DFT results

Crystal & Symmetry & System & Method & Remark & Result & observed \\
\hline
CoNi2Pd6Sn3 & C2/m, #12 & - & MACE-MPA-0 (machine-learned potential) & - & formation energy -0.31 eV/atom & - \\
PtSn2TaTe8 & P3m1, #156 & - & HSE & - & density of states within about 0.4 eV of the Fermi level 0.314 states/eV per atom & - \\
Hf2Se6Ta & C2/m, #12 & - & DFT-LDA & - & density of states within about 0.2 eV of the Fermi level 0.331 states/eV per atom & - \\
Ga3B3As4Sb2 & P3m1 & -3.6% biaxial strain in the (0001) plane, other dimensions held & r²SCAN & doubtful & shortest distance from Sb to its first shell of neighbours 2.250 Å & - \\
BiPtSn6 & R-3, #148 & - & GGA-PBEsol & without LO-TO splitting & highest zone-center phonon frequency 161 cm-1 & - \\
Al4As4SZn & R3m, #160 & - & EV93 & doubtful & mean electron effective mass 0.38 m_e & - \\
CdN2Zr & I4_1/amd, #141 & - & DFT-LDA & doubtful: it includes the strain energy of another functional's geometry & formation energy -0.95 eV/atom & - \\
Y2TeO6 & I-42m & - & MACE-MPA-0 (machine-learned potential) & - & volume 14.8 Å³/atom & Y2TeO6 (P212121): volume = 13.08 Å³/atom (293 K, diffraction) \\